Calculated properties

Within MS2, Ga2CS (I-42d) is found to have an energy of formation of -0.13 eV/atom. Within r²SCAN+rVV10, WMoSTe3 (#156) is found to have an energy of formation of -0.34 eV/atom. ScAu2Sn (R-3m) was studied in r2SCAN (remark: doubtful: it includes the strain energy of another functional's geometry), where its energy of formation equals -0.58 eV/atom. PtSbSe (#156) was studied in r2SCAN, where its energy of formation equals -0.40 eV/atom. Cu2In5 (#12) was studied in OFR2 (remark: doubtful: it includes the strain energy of another functional's geometry), where its energy of formation equals 0.10 eV/atom. NiAs-type IrSn (P63/mmc) was studied in PBEsol, where its energy of formation equals -0.23 eV/atom. Au3Cu (#59) was studied in r2SCAN, where its energy of formation equals -0.01 eV/atom. In experiments on Au3Cu (phase not stated), the formation enthalpy is -16.1 kJ/mol, or -0.0417 eV/atom (298 K). Within r2SCAN, MnPt2Sn (#225) is found to have an energy of formation of -0.51 eV/atom. wurtzite zinc(II) selenide (#186) was studied in HSE06 (remark: doubtful: it includes the strain energy of another functional's geometry), where its energy of formation equals -0.86 eV/atom. In experiments on ZnSe (F-43m), the formation enthalpy is -38 kcal/mol (298 K). Ti3S2Te4 (#156) was studied in BEEF-vdW (remark: doubtful: it includes the strain energy of another functional's geometry), where its energy of formation equals -0.90 eV/atom. Pt5Al3 (#55) was studied in rev-vdW-DF2 (remark: doubtful: it includes the strain energy of another functional's geometry), where its energy of formation equals -0.91 eV/atom. Measurements on it find a formation enthalpy of -704 kJ/mol, or -0.9121 eV/atom (quoted from the de Boer and Pretorius compilations). CsInS2 (R-3m) was studied in RPA@r²SCAN, where its energy of formation equals -1.16 eV/atom. GeSb2Se4 (#119) was studied in MACE-MPA-0 (machine-learned potential), where its energy of formation equals -0.16 eV/atom. Within PBEsol, CsBaTeF (#129) is found to have an energy of formation of -2.12 eV/atom. Within AM05, PbZn4S2Te3 (Cm) (remark: doubtful: it includes the strain energy of another functional's geometry) is found to have an energy of formation of -0.36 eV/atom. Li2AgIn (#216) was studied in r2SCAN, where its energy of formation equals -0.33 eV/atom. Within revTPSS, dimanganese nitride (#194) is found to have an energy of formation of -0.30 eV/atom. Within rev-vdW-DF2, C2H3AgClN (#11) is found to have an energy of formation of -0.06 eV/atom. Within r²SCAN+D4, RbBeAs (#194) is found to have an energy of formation of -0.47 eV/atom. Na2ZnSiS4 (Pc) was studied in N12 (remark: doubtful: it includes the strain energy of another functional's geometry), where its energy of formation equals -0.90 eV/atom. Within LDA, Rb3FeO4 (I4/mmm) (remark: doubtful: it includes the strain energy of another functional's geometry) is found to have an energy of formation of -1.53 eV/atom. Within RPA@r²SCAN, KAuH3 (#139) is found to have an energy of formation of -0.12 eV/atom. YInCu2O2Se2 (#99) was studied in LAK (remark: doubtful: it includes the strain energy of another functional's geometry), where its energy of formation equals -1.49 eV/atom. InAl2N2P (#156) was studied in HSE06 (remark: doubtful: it includes the strain energy of another functional's geometry), where its energy of formation equals -0.49 eV/atom. Within PET-OMAD-S (machine-learned potential), SbGaSe2Te (#8) (remark: doubtful: it includes the strain energy of another functional's geometry) is found to have an energy of formation of -0.24 eV/atom. Within PET-OMat-S (machine-learned potential), Ru6In5Sn (#65) is found to have an energy of formation of 0.07 eV/atom. Within HSE06, MgAuP (#194) (remark: doubtful: it includes the strain energy of another functional's geometry) is found to have an energy of formation of -0.29 eV/atom. Mo2RhNi5 (#38) was studied in r2SCAN, where its energy of formation equals -0.04 eV/atom. Within PBEsol, Ba6NiMn (P-31c) (remark: not the ground state) is found to have an energy of formation of 0.26 eV/atom. Within optPBE-vdW, ordered ScSe0.25S0.75 (#65) (remark: doubtful: it includes the strain energy of another functional's geometry) is found to have an energy of formation of -1.94 eV/atom. Within SevenNet-0 (machine-learned potential), ZnSn3O4 (#107) (remark: doubtful: it includes the strain energy of another functional's geometry) is found to have an energy of formation of -1.24 eV/atom. Sc2LiAgTe4 (#46) was studied in MACE-MPA-0+D3(BJ) (machine-learned potential), where its energy of formation equals -0.98 eV/atom.